{"compound": "MnFeHfGe2", "space_group": "I-4m2", "method": "DFT-PBEsol", "total magnetic moment per atom [Bohr magnetons per atom]": 0.69}
{"compound": "CsNa2VSe4", "space_group": "I-42m", "method": "rSCAN", "orientationally averaged effective hole mass (harmonic average) [m0]": 1.188}
{"compound": "Y3MnO", "space_group": "P4/mbm", "method": "DFT-r2SCAN", "formation energy [eV atom⁻¹]": -1.29}
{"compound": "Sr2In6Si", "space_group": "P-3m1", "method": "DFT-r2SCAN", "mass density [g/cm³]": 6.063, "avg. NN distance r_NN [Å]": 3.004, "lattice parameter a [Å]": 6.676, "cell length c [Å]": 6.332, "average nearest-neighbor distance at the 6-coordinate Si site [Å]": 2.865}
{"compound": "Y2CuO4", "space_group": "I4/mmm", "method": "MACE-MPA-0 (machine-learned potential)", "bulk modulus K [GPa]": 150}
{"compound": "VW2S6", "space_group": "Cm", "method": "PBEsol+DMFT", "calculated bandgap [eV]": 0.00}
{"compound": "Sc2O3", "space_group": "Pbca", "system": "+2.4% biaxial strain in the (100) plane", "method": "DFT-PBEsol", "calculated bandgap [eV]": 3.87, "expt.": "unstrained Sc2O3 (Ia-3): band gap 6.0 eV (approximate)"}
{"compound": "CrGaF6", "space_group": "P-3", "method": "PBEsol+DMFT", "largest long-lived d-shell local moment in the paramagnetic state [Bohr magnetons]": 2.944, "largest unscreened (instantaneous) d-shell local moment [Bohr magnetons]": 3.024}
{"compound": "Pd9Ni2Au", "space_group": "P4/mmm", "method": "r²SCAN-L", "V/N [A^3/atom]": 14.9}
{"compound": "Ag8In3Sn", "space_group": "R3m", "method": "DFT-HSE06", "calculated bandgap [eV]": 0.00}
{"compound": "InGa2Sb3", "space_group": "Imm2", "method": "PET-OMat-S (machine-learned potential)", "arithmetic mean of the Voigt and Reuss shear moduli [GPa]": 23.40, "polycrystalline Young's modulus (Hill) [GPa]": 59.06, "Poisson's ratio from the Hill-averaged bulk and shear moduli": 0.262, "empirical-model Hv [GPa]": 3.533, "v_L (polycrystal) [km s⁻¹]": 3.683, "isotropic aggregate V_S [km s⁻¹]": 2.092}
{"compound": "CaYAg2Ga4", "space_group": "Amm2", "system": "[100] axis strained uniaxially by -4.5%", "method": "DFT-r2SCAN", "V/N [A^3/atom]": 19.2}
{"compound": "Fr2AsOF5", "space_group": "I4mm", "method": "DFT-r2SCAN", "V/N [A^3/atom]": 21.8}
{"compound": "BaLaFeTaO6", "space_group": "I-4", "system": "[100] axis strained uniaxially by -0.8%", "method": "r²SCAN-L", "total magnetic moment per atom [Bohr magnetons per atom]": 0.40}
{"compound": "ZrGeO4", "space_group": "Cmmm", "method": "DFT-PBEsol", "bulk modulus K [GPa]": 218, "expt.": "ZrGeO4 (I41/a): bulk modulus 238 GPa"}
{"compound": "Gd3ZrO", "space_group": "P-4m2", "method": "HSEsol", "V/N [A^3/atom]": 23.0}
{"compound": "CuAg3Mo2Te8", "space_group": "F222", "method": "r²SCAN+rVV10", "V/N [A^3/atom]": 30.9}
{"compound": "ZnTi2O4", "space_group": "Fd-3m", "method": "DFT-r2SCAN", "remark": "doubtful: the cells may be in different spin or electronic states, so their differences needn't come from the stated change", "V/N [A^3/atom]": 10.8}
{"compound": "HfSnSe4", "space_group": "P-3m1", "system": "-1% biaxial strain in the (0001) plane", "method": "rev-vdW-DF2", "remark": "without LO-TO splitting", "highest-frequency Γ mode without LO–TO splitting [cm⁻¹]": 257}
{"compound": "HfSi5N8", "space_group": "I-4", "system": "(001) plane strained biaxially by +3%", "method": "DFT (LDA)", "calculated minimum direct band gap [eV]": 3.187}
{"compound": "Pt10PbGe", "space_group": "Pmmm", "method": "DFT-r2SCAN", "V/N [A^3/atom]": 15.9}
{"compound": "O", "space_group": "P41212", "system": "at 4 GPa", "method": "rVV10", "V/N [A^3/atom]": 13.1}
{"compound": "La2RhPt3Sn4", "space_group": "P-4m2", "system": "at p = 6 GPa", "method": "DFT-r2SCAN", "lattice parameter a [Å]": 4.483, "cell length c [Å]": 10.71, "mass density [g/cm³]": 11.12, "avg. NN distance r_NN [Å]": 2.769, "d_min(Rh–first shell) [Å]": 2.621, "longest Rh–neighbour distance in the first coordination sphere [Å]": 2.621}
{"compound": "shcherbinaite (V2O5)", "method": "rVV10", "V/N [A^3/atom]": 12.9, "expt.": "volume 12.91 Å³/atom (diffraction)"}
{"compound": "YMnPdGe2", "space_group": "I-4m2", "system": "on the lattice of YMnNiGe2", "method": "GAM", "total magnetic moment per atom [Bohr magnetons per atom]": 0.81}
{"compound": "CdGa2", "space_group": "I4/mmm", "method": "SCAN", "remark": "doubtful: it includes the strain energy of another functional's geometry", "formation energy [eV atom⁻¹]": 0.13}
{"compound": "Mg2CdSnSe4", "space_group": "Pmm2", "system": "lattice parameters set to Mg2PbSnSe4 values", "method": "DFT-HSE06", "density of states N(E) averaged over approximately E_F ± 0.2 eV [states/eV per atom]": 0.040}
{"compound": "Ga5AlN2P4", "space_group": "P3m1", "method": "PET-MAD-S 1.6 (machine-learned potential)", "arithmetic mean of the Voigt and Reuss shear moduli [GPa]": 59.01, "polycrystalline Young's modulus (Hill) [GPa]": 148.2, "single-crystal elastic constant C11 [GPa]": 179.2, "single-crystal elastic constant C12 [GPa]": 63.41, "single-crystal elastic constant C13 [GPa]": 49.05, "single-crystal elastic constant C33 [GPa]": 230.2}
{"compound": "BaGa2O4", "space_group": "Pnma", "method": "MN12-SX", "calculated bandgap [eV]": 3.93}
{"compound": "Zn2Cd3SeTe4", "space_group": "Cm", "method": "DFT-r2SCAN", "mass density [g/cm³]": 5.638, "avg. NN distance r_NN [Å]": 2.634, "lattice parameter a [Å]": 14.73, "unit-cell parameter b [Å]": 4.447, "cell length c [Å]": 10.90, "angle β between the conventional lattice vectors a and c [°]": 119.3}
{"compound": "CdZn3Se3Te", "space_group": "R3m", "method": "DFT-r2SCAN", "formation energy [eV atom⁻¹]": -0.73}
{"compound": "Nb3VS8", "space_group": "P-6m2", "method": "r²SCAN+D3(BJ)", "bulk modulus K [GPa]": 52}